{"formula": "B2 CoAl", "sg": "Pm-3m", "measured": "resistivity 14 μΩ cm (295 K)", "xc": "DFT-r2SCAN", "electrical resistivity at 300 K [uOhm cm]": 3}
{"formula": "Ti2CN", "sg": "R-3m", "xc": "DFT-PBEsol", "electrical resistivity at 300 K [uOhm cm]": 12}
{"formula": "Mg2PdPt4Zn3", "sg": "Pmmm", "xc": "DFT-PBEsol", "electrical resistivity at 300 K [uOhm cm]": 4}
{"formula": "Y2NH2", "sg": "P-3m1", "xc": "DFT-PBEsol", "electrical resistivity at 300 K [uOhm cm]": 26}
{"formula": "La3AsBr3", "sg": "Pm-3m", "xc": "DFT-r2SCAN", "electrical resistivity at 300 K [uOhm cm]": 38}
{"formula": "In3Se4", "sg": "R-3m", "xc": "DFT-PBEsol", "electrical resistivity at 300 K [uOhm cm]": 54}
{"formula": "H2NZr2", "sg": "P-3m1", "xc": "DFT-PBEsol", "electrical resistivity at 300 K [uOhm cm]": 15}
{"formula": "Ca4Cd3Pd", "sg": "P4/mmm", "xc": "DFT-PBEsol", "electrical resistivity at 300 K [uOhm cm]": 14}
{"formula": "D022 Al3Hf", "xc": "DFT-PBEsol", "electrical resistivity at 300 K [uOhm cm]": 10}
{"formula": "L12 Rh3Zr", "xc": "DFT-r2SCAN", "electrical resistivity at 300 K [uOhm cm]": 12}
{"formula": "NaPd2", "sg": "Fd-3m", "xc": "DFT-r2SCAN", "electrical resistivity at 300 K [uOhm cm]": 10}
{"formula": "I2La2Te", "sg": "R-3m", "xc": "DFT-PBEsol", "electrical resistivity at 300 K [uOhm cm]": 72}
{"formula": "Cu2Ge2Yb", "sg": "I4/mmm", "measured": "resistivity 20 μΩ cm (polycrystal, 295 K)", "xc": "DFT-PBEsol", "electrical resistivity at 300 K [uOhm cm]": 10}
{"formula": "Al", "sg": "P-3m1", "measured": "Al (Fm-3m): resistivity 2.655 μΩ cm (293 K, 99.996% purity)", "xc": "DFT-PBEsol", "electrical resistivity at 300 K [uOhm cm]": 3}
{"formula": "Th2GeTe", "sg": "R-3m", "xc": "DFT-r2SCAN", "electrical resistivity at 300 K [uOhm cm]": 29}
{"formula": "Ir3P2Sc3Si", "sg": "P-62m", "xc": "DFT-r2SCAN", "electrical resistivity at 300 K [uOhm cm]": 36}